First-principles data

According to M06-SX, GaCuBe₂S₄ in I4̄2m, No. 121 has a calculated band gap of 3.6 eV.

At the r2SCAN level, Al₂GaP₂Sb in Imm2, No. 44 shows a volume of 23 Å³/atom.

At the PBEsol level, fluorite-type BaBr₂ shows a bulk modulus of 28 GPa. In experiments on BaBr2 (Pnma), the bulk modulus is 38.6 GPa.

According to PBEsol, ZnPtLa₂ in Amm2, No. 38 has a density of states within about 0.2 eV of the Fermi level of 0.965 states/eV per atom, a mean Fermi velocity of 2.626 10⁵ m/s, a shear modulus (Hill average) of 14.75 GPa, a Young's modulus (Hill average) of 40.95 GPa, a Drude plasma energy (mean over directions) of 2.987 eV and a resistivity times mean free path, ρλ (mean over directions) of 18.18 10⁻¹⁶ Ω m².

At the r2SCAN level, AlSiCN in P3m1 (at 2 GPa) shows a lattice constant a of 3.080 Å, a lattice constant c of 5.003 Å, a density of 3.275 g/cm³, a mean distance to the nearest neighbour of 1.841 Å, a shortest distance from Si to its first shell of neighbours of 1.804 Å and a longest distance from Si to its first shell of neighbours of 1.864 Å.

According to GAM, RhY₃Mg₃Si₂ in P6̄2m, No. 189 has a volume of 21 Å³/atom.

According to HSE06, Ti₂TaHfN₂ in Pm, No. 6 has a density of states within about 0.2 eV of the Fermi level of 0.329 states/eV per atom.

According to revTPSS, TiO in P-6m2 has a volume of 10 Å³/atom. Experiment gives TiO (Fm-3m) a volume of 9.89 Å³/atom (diffraction).

At the r2SCAN level, M'-TaGdO₄ (biaxially strained by +1% in the (001) plane) shows a lowest optical phonon at the zone centre (negative if imaginary) of 101.8 cm⁻¹.

According to PBEsol, TbSCl in P4/nmm, No. 129 has a largest spin moment on one atom of 5.771 μB.

At the PBEsol level, TaTi₃C in Pm3̄m, No. 221 shows an energy of formation of -0.3 eV/atom.

At the AM05 level, NbTiCN in Pmma, No. 51 shows a density of states within about 0.2 eV of the Fermi level of 0.344 states/eV per atom.

According to rev-vdW-DF2, antifluorite Li₂Te (biaxially strained by -1% in the (001) plane) has a volume of 22 Å³/atom. When unstrained Li2Te (Fm-3m) is measured, the volume is 22.93 Å³/atom (diffraction).

According to PBEsol, YLaMg in I4mm, No. 107 has a bulk modulus of 37 GPa.

At the HSE06 level, W₃P₂N in R32, No. 155 (remark: doubtful: it includes the strain energy of another functional's geometry) shows an energy of mixing from WN and WP in the P-6m2 structure of 251.9 meV/atom.

At the MACE-MPA-0 (machine-learned potential) level, LiY₅S₈ in I4̄, No. 82 shows a shear modulus (Hill average) of 34.06 GPa, a Young's modulus (Hill average) of 88.57 GPa, an elastic constant C11 of 135.9 GPa, an elastic constant C12 of 35.61 GPa, an elastic constant C13 of 43.45 GPa and an elastic constant C33 of 149.8 GPa.

According to r²SCAN+D3(BJ)-ATM, Cd₃ZnTe₄ in P3m1, No. 156 has a volume of 33 Å³/atom.

At the PET-OMat-S (machine-learned potential) level, Ti3Mo2Ni in P4/mmm (remark: without LO-TO splitting) shows a top optical phonon of 262 cm-1.

At the r²SCAN+rVV10 level, Sn₂Co₂Ba in I4/mmm, No. 139 shows an energy of formation of -0.1 eV/atom.

According to GW (G₀W₀@r²SCAN), BiGa₂SbSe₄Te₂ in Cm, No. 8 (in the In₂BiSbSe₄Te₂ lattice) (remark: doubtful: the gap is so narrow that the bands may be crossed or inverted) has a calculated band gap of 0.1 eV.

According to SCAN, Ni₂ZrSb in P6₃/mmc, No. 194 has a density of states within about 0.2 eV of the Fermi level of 0.697 states/eV per atom.

At the r²SCAN+rVV10+SOC level, Al₃Ga₄N₄As₃ in R3m, No. 160 shows a density of states within about 0.4 eV of the Fermi level of 0.077 states/eV per atom.

At the HSE06 level, AlMoNbTi in P4mm, No. 99 (+5.4% [001]/[110] shear strain) (remark: without LO-TO splitting) shows a top optical phonon of 331 cm-1.

At the MACE-MPA-0+D3(BJ) (machine-learned potential) level, PInO₃ in Cmc2₁, No. 36 shows an elastic Debye temperature of 395.2 K.

According to PET-MAD-S 1.6 (machine-learned potential), RbAu5 in P6/mmm has a volume of 22 Å³/atom. Measurements on it find a volume of 21.29 Å³/atom (diffraction).

At the LDA level, ZnTlAlSe3Te in P1 shows a volume of 26 Å³/atom.

At the optB88-vdW level, 3R-TaS₂ in R3m, No. 160 (-2% [0001] uniaxial strain) shows a density of states within about 0.2 eV of the Fermi level of 0.807 states/eV per atom, a mean Fermi velocity of 2.540 10⁵ m/s, an energy relative to the unstrained cell of 1.537 meV/atom and a uniaxial stress, positive in tension of -1.307 GPa.

At the PBEsol level, β-TaNO in P2₁/c, No. 14 shows an energy of formation of -2.1 eV/atom.

According to BEEF-vdW, Al₂NiPtIr₂ in P4mm, No. 99 has a volume of 14 Å³/atom.

According to LMBJ, CdSiP₂ chalcopyrite (+3.6% strain along [110], no Poisson relaxation) has a calculated band gap of 2.0 eV. In the lab, unstrained CdSiP2 (I-42d) shows a band gap of 2.2 eV.

At the rigid-ion Morse (force field) level, Gd₂Si₂O₇ in C2/m, No. 12 (at p = 10 GPa) shows a lowest optical phonon at the zone centre (negative if imaginary) of 100.8 cm⁻¹.

At the CHGNet 0.3.0 (machine-learned potential) level, Mg3SnS4 in P4/mmm shows a lowest optical phonon at the zone centre (negative if imaginary) of -110.0 cm⁻¹.